DFT results

At the r²SCAN+SOC level, PdSe₂ (Pnnm) shows a mean atomic volume of 20.8 Å3/atom. In experiments on PdSe2 (Pbca), the volume is 21.20 Å³/atom (diffraction).
At the PBEsol+D3 level, chalcopyrite MgSiP₂ (I4̄2d) shows a hole effective mass mh* harmonically averaged over directions of 0.345 m₀.
According to SG4, PtSn₂Nb₂S₁₀ (P3̄m1) (at 6 GPa) has a near-Fermi-level density of states (DOS, window half-width ≈ 0.4 eV) of 0.273 states/eV per atom.
According to PBEsol, RbTmSe₂ (R3̄m) has a density ρ of 5.816 g/cc, an average nearest-neighbor distance of 2.982 Å, a unit-cell edge length a of 4.169 Å, a unit-cell parameter c of 23.46 Å and an average distance from the Rb site to its 6 nearest neighbors of 3.396 Å.
At the LDA+U level, MgVSbO6 (Cm) shows a mean atomic volume of 11.4 Å3/atom.
According to HSE06, Hf2Co3NiSi4 (C222) has a calculated VBM–CBM gap of 0.00 eV.
At the LDA level, RhAuCu₄ (Pmmm) (remark: doubtful: it includes the strain energy of another functional's geometry) shows a heat of formation of 0.04 eV atom⁻¹.
According to PET-OMat-S (machine-learned potential), Pb₄ZnSe₃Te₂ (R3̄m) has a frequency of the lowest Γ-point optical mode (negative values denote imaginary frequencies) of -43.75 cm-1.
According to PBEsol, CoPd₅ (R32) (at 12 GPa) has a net spin moment of 0.64 μB per atom.
According to MS2, B2 FeSi has a mean atomic volume of 10.3 Å3/atom.
At the r2SCAN level, SrCoCuGa2 (P4/mmm) shows a heat of formation of -0.17 eV atom⁻¹.
According to rev-vdW-DF2, CuClI (P2₁/m) (remark: without LO-TO splitting) has a maximum zone-center phonon frequency (no LO-TO splitting) of 250 cm-1.
At the r2SCAN level, ZrTi₂N₃ (I4/mmm) (-1.5% uniaxial strain along [110]) shows a mean atomic volume of 10.4 Å3/atom.
At the r2SCAN level, MgCd₂SSe₂ (Cm) shows a hole effective mass mh* harmonically averaged over directions of 0.419 m₀, a G_VRH of 16.71 GPa, an aggregate Young's modulus Y (VRH) of 45.42 GPa, a νH of 0.359 and a longitudinal sound speed in the polycrystalline material of 4.085 km s⁻¹.
At the r2SCAN level, ordered Ca₂IrNiAl₀.₅Ga₀.₅ (C2) (remark: doubtful: it includes the strain energy of another functional's geometry) shows a heat of formation of -0.50 eV atom⁻¹.
According to r²SCAN50, Hg₅ZnSe₅Te (P3) (+3% biaxial strain in the (0001) plane, other dimensions held) has a calculated direct band gap of 2.287 eV.
At the PET-OMat-S (machine-learned potential) level, CoRuNi₂ (Pmm2) (P4mm order) shows an energy relative to the Pmm2 ordering of 6.186 meV atom⁻¹.
At the HSE06 level, SrO₂ (Pnma) shows a calculated VBM–CBM gap of 4.36 eV.
According to PBEsol, Mo₂CrN (P6₃/mmc) has a heat of formation of 0.07 eV atom⁻¹.
According to SevenNet-0 (machine-learned potential), CoCu₂In₄ (R3̄m) has a mean atomic volume of 18.7 Å3/atom.
According to r2SCAN, WAlGe (I4mm) has a heat of formation of -0.01 eV atom⁻¹.
According to PBEsol, AlGa₄NP₄ (R3m) has a calculated direct band gap of 0.169 eV.
At the HISS level, Ca4SbBr5 (C2/m) (-1.5% uniaxial strain along [010]) shows an electron band mass of 0.45 m₀.
According to mBJ, RbYbSe₂ (R3̄m) (+0.5% biaxial strain in the (0001) plane) (remark: 4f levels left out) has a calculated direct band gap of 3.837 eV.
According to PBEsol, VNi₇Ge₂ (I4/mmm) has a density ρ of 8.297 g/cc, an average nearest-neighbor distance of 2.386 Å, a unit-cell edge length a of 3.534 Å, a unit-cell parameter c of 19.46 Å and an average distance from the Ni site to its first coordination shell of 2.455 Å.
At the PET-OMat-S (machine-learned potential) level, SnZrO₃ (Amm2) (-0.5% biaxial strain in the (010) plane) shows a mean atomic volume of 14.8 Å3/atom.
According to r2SCAN, Cu2HgPbS2Se2 (Fmm2) has a mean atomic volume of 23.8 Å3/atom.
At the PET-OMat-S (machine-learned potential) level, Ni₂Ge (P6̄2m) (-2% biaxial strain in the (0001) plane) shows a total energy per atom referenced to zero strain of 3.579 meV atom⁻¹ and a mean in-plane normal stress in the tension-positive convention of -1.909 GPa.
At the MACE-MPA-0 (machine-learned potential) level, Ti3V2C3N2 (I4/mmm) shows a G_VRH of 184.7 GPa, an aggregate Young's modulus Y (VRH) of 456.5 GPa, a single-crystal elastic constant C11 of 565.4 GPa, a single-crystal elastic constant C12 of 237.9 GPa, a single-crystal elastic constant C13 of 123.0 GPa and a single-crystal elastic constant C33 of 512.4 GPa.
According to r2SCAN, MgSn₄Se₅ (R3̄m) has a heat of formation of -0.58 eV atom⁻¹.
At the vdW-DF2 level, C16H22Br6F2P2Sn (P-1) (remark: doubtful) shows a hole effective mass mh* harmonically averaged over directions of 2.349 m₀.
At the r2SCAN level, Fe₅Al₆ (Immm) shows a net spin moment of 0.68 μB per atom.